compound, symmetry, method, result, experiment
orthorhombic ordered CdSe₀.₇₅S₀.₂₅, "Pmn2₁, no. 31", r2SCAN and r2SCAN+rVV10, refractive index for light polarized along the a axis 2.467; refractive index n_b (E ∥ b) 2.465; refractive index n_c (E ∥ c) 2.486, "CdSe0.75S0.25 (alloy, P63mc): refractive index 2.38 (film, transmission)"
tetragonal AlGaO₆Te, "P4₂nm, no. 102", r2SCAN meta-GGA, ordinary index of refraction n_o (E ⊥ c) 1.920; refractive index n_c (E ∥ c) 1.997, -
tetragonal Ag₂MgSe₄Si, "I4̄2m, no. 121", r2SCAN meta-GGA, ordinary index of refraction n_o (E ⊥ c) 2.454; refractive index n_c (E ∥ c) 2.595, -
trigonal BiGaO₆Te, "P312, no. 149", r2SCAN meta-GGA, ordinary index of refraction n_o (E ⊥ c) 2.154; refractive index n_c (E ∥ c) 2.168, -
rhombohedral Cu₃SeTe₃V, "R3m, no. 160", r2SCAN meta-GGA, ordinary index of refraction n_o (E ⊥ c) 3.124; refractive index n_c (E ∥ c) 3.032, -
monoclinic Se₂TeZn₃, "Cc, no. 9", r2SCAN and r2SCAN+rVV10, refractive index with the optical electric field at polar angle 52° from the z-axis and azimuthal angle 0° from the x-axis 2.632; refractive index n_b (E ∥ b) 2.633; refractive index with the optical electric field at polar angle 38° from the z-axis and azimuthal angle 180° from the x-axis 2.638, -
LaGaSe2, Pm, r2SCAN and r2SCAN+rVV10, refractive index with the optical electric field at polar angle 41° from the z-axis and azimuthal angle 0° from the x-axis 3.260; refractive index with the optical electric field at polar angle 49° from the z-axis and azimuthal angle 180° from the x-axis 3.300; refractive index n_b (E ∥ b) 3.676, -
W3MoSe4S4, P3m1, r2SCAN and r2SCAN+rVV10, ordinary index of refraction n_o (E ⊥ c) 3.788; refractive index n_c (E ∥ c) 2.442, -
rhombohedral ordered MgTe₀.₇₅Se₀.₂₅, "R3m, no. 160", r2SCAN and r2SCAN+rVV10, ordinary index of refraction n_o (E ⊥ c) 2.199; refractive index n_c (E ∥ c) 2.197, -
tetragonal Ag₂AlBO₄, "I4̄, no. 82", r2SCAN meta-GGA, ordinary index of refraction n_o (E ⊥ c) 2.048; refractive index n_c (E ∥ c) 2.027, -
monoclinic FNb₃O₇, "Cm, no. 8", r2SCAN meta-GGA, refractive index with the optical electric field at polar angle 81° from the z-axis and azimuthal angle 180° from the x-axis 2.185; refractive index n_b (E ∥ b) 2.211; refractive index with the optical electric field at polar angle 9° from the z-axis and azimuthal angle 0° from the x-axis 2.323, -
trigonal Mo₂S₆W, "P3m1, no. 156", r2SCAN meta-GGA, ordinary index of refraction n_o (E ⊥ c) 3.709; refractive index n_c (E ∥ c) 2.227, -